Computed values

- CsMn2P2 (I4/mmm), -1.6% biaxial strain in the (001) plane: DFT-PBEsol lattice parameter a 3.697 Å, lattice parameter c 14.66 Å, mass density 5.051 g/cc, ⟨dNN⟩ 2.506 Å, shortest bond length from Mn to its first coordination sphere 2.248 Å, longest center-to-vertex distance in the Mn coordination polyhedron 2.248 Å [measured: unstrained CsMn2P2 (I4/mmm): a = 4.098, c = 14.215 Å (diffraction)]
- Cs2LiVO4 (Cmc21), +1% biaxial strain in the (001) plane: DFT-PBEsol lattice parameter a 6.059 Å, lattice parameter b 12.24 Å, lattice parameter c 8.096 Å, mass density 4.287 g/cc, ⟨dNN⟩ 2.075 Å, shortest bond length from Li to its first coordination sphere 1.913 Å [measured: Cs2LiVO4 (Cmc21): a = 6.105, b = 12.226, c = 8.155 Å (diffraction, on the paper's own axes)]
- GeSi2O6 (C2): DFT-PBEsol lattice parameter a 8.659 Å, lattice parameter b 4.922 Å, lattice parameter c 5.506 Å, mass density 3.182 g/cc, ⟨dNN⟩ 1.639 Å, angle between the a and c axes of the conventional cell 90.64 degrees
- Cu2O24P6TeTi3 (R3): DFT (r2SCAN) lattice parameter a 8.662 Å, lattice parameter c 21.15 Å, mass density 3.509 g/cc, ⟨dNN⟩ 1.620 Å, shortest bond length from Cu to its first coordination sphere 2.207 Å, longest center-to-vertex distance in the Cu coordination polyhedron 2.370 Å
- Ca3GeS (Imma), -1.5% uniaxial strain along [010]: DFT (r2SCAN) lattice parameter a 7.295 Å, lattice parameter b 10.58 Å, lattice parameter c 7.302 Å, mass density 2.651 g/cc, ⟨dNN⟩ 2.765 Å, shortest bond length from Ca to its first coordination sphere 2.702 Å
- SSeW, sheet: DFT-PBE lattice parameter a 3.253 Å, ⟨dNN⟩ 2.465 Å, z_max − z_min of the atomic positions 3.250 Å
- PdAuAgIn (F-43m), +1.5% biaxial strain in the (111) plane: DFT (LDA) lattice parameter a 6.462 Å, mass density 12.96 g/cc, ⟨dNN⟩ 2.743 Å, shortest bond length from Ag to its first coordination sphere 2.746 Å, longest center-to-vertex distance in the Ag coordination polyhedron 2.815 Å, out-of-plane strain ε⊥ for the (111) orientation -1.097 %
- Hg4Se5Zn (R3m), +1% biaxial strain in the (0001) plane: DFT-PBEsol lattice parameter a 4.312 Å, lattice parameter c 52.10 Å, mass density 7.498 g/cc, ⟨dNN⟩ 2.600 Å, shortest bond length from Zn to its first coordination sphere 2.442 Å, longest center-to-vertex distance in the Zn coordination polyhedron 2.568 Å
- GeO12Si4Sn (C2), -0.8% biaxial strain in the (001) plane: DFT-PBEsol lattice parameter a 8.809 Å, lattice parameter b 4.864 Å, lattice parameter c 11.27 Å, mass density 3.410 g/cc, ⟨dNN⟩ 1.651 Å, shortest bond length from Ge to its first coordination sphere 1.741 Å
- Cd5S2SeTe2 (I-4m2), -1.2% uniaxial strain along [001]: DFT-PBE lattice parameter a 4.467 Å, lattice parameter c 30.71 Å, mass density 5.204 g/cc, ⟨dNN⟩ 2.684 Å, shortest bond length from Te to its first coordination sphere 2.831 Å, longest center-to-vertex distance in the Te coordination polyhedron 2.832 Å
- Co3Cu (I4/mmm): DFT-PBE lattice parameter a 3.553 Å, lattice parameter c 7.077 Å, mass density 8.934 g/cc, ⟨dNN⟩ 2.507 Å
- I6TiV (P-31m), -0.5% uniaxial strain along [0001]: PBE+D3(BJ) lattice parameter a 6.972 Å, lattice parameter c 6.439 Å, mass density 5.271 g/cc, ⟨dNN⟩ 2.753 Å, shortest bond length from I to its first coordination sphere 2.753 Å, longest center-to-vertex distance in the I coordination polyhedron 2.754 Å